First-principles data

When MnFe2Co2 (space group Cmcm, orthorhombic) is calculated with GGA-PBE, the atomic volume is 10.8 Å3/atom. We ran r²SCAN on SnNb3S6 (space group P-3m1) and found that its ΔEf is -1.11 eV per atom. We ran r²SCAN+U on cobaltous fluoride (space group P-3m1, trigonal) and found that its ρ is 4.26 g/cm^3. As measured, CoF2 (P42/mnm) has a density of 4.43 g/cm³. When Ac2FeCrO6 (space group R-3, rhombohedral) is calculated with r²SCAN+U, the E_AFM − EFM at the same geometry is -17.2 meV per magnetic atom, the change in E_AFM − EFM per 1% volume expansion is 2.01 meV per magnetic atom, the volume expansion with ferromagnetically aligned spins relative to antiferromagnetically aligned spins is 0.28 %, the ratio of magnetic moment magnitudes, parallel to antiparallel spin order is 1.02, the absolute change in E_AFM − EFM at ΔV/V = +1% is 2.01 meV per magnetic atom and the unsigned relative volume change to equalize the energies of the two spin orders is 7.5 %. We ran GGA-PBEsol on Zr3O (space group P6322, hexagonal) and found that its ΔEf is -1.47 eV per atom. We ran r²SCANh on Ra2SiS4 (space group Pnma, orthorhombic) and found that its computed direct band gap is 4.27 eV, its computed energy gap including spin-orbit interaction is 4.25 eV, its ρ is 4.97 g/cm^3 and its ΔE vs. competing phases is 16 meV per atom. When delafossite AgTaN2 is calculated with HSEsol, the ΔEf is -0.57 eV per atom. When ordered Mg0.8Zn0.2O (space group I4/m, tetragonal) (treated as non-magnetic) is calculated with r²SCAN, the atomic volume is 9.4 Å3/atom. When IrHg (space group P4/mmm) is calculated with r²SCAN, the ρ is 19.22 g/cm^3, the ΔE vs. competing phases is 638 meV per atom, the E_coh is 3.15 eV per atom and the electronic DOS g(EF) is 1.15 per eV per atom. We ran vdW-DF-cx on anhydrous magnesium chloride (space group Pnma, orthorhombic) and found that its ΔEf is -2.04 eV per atom. As measured, MgCl2 (R-3m) has a formation enthalpy of -2.217 eV/atom (298 K, reviewed thermochemical data). When Li3LaI6 (space group Amm2, orthorhombic) is calculated with r²SCAN+rVV10, the magnetic moment per atom is 0.00 μ_B/atom. When K4LiTlSn3 (space group Cc, monoclinic) is calculated with GGA-PBE, the computed band-gap energy is 0.46 eV. When LaRhP (space group I-4m2, tetragonal) is calculated with GGA-PBE, the magnetic moment per atom is 0.00 μ_B/atom. When NaLu5S8 (space group C2/m, monoclinic) is calculated with r²SCAN, the ρ is 5.87 g/cm^3, the ΔE vs. competing phases is 27 meV per atom and the E_coh is 5.55 eV per atom. When KV4O2F5 (space group Pmm2, orthorhombic) is calculated with r²SCAN+U, the ΔEf is -2.64 eV per atom. We ran r²SCAN+U on RbCoCl3 (space group Pm-3m) and found that its atomic volume is 23.9 Å3/atom.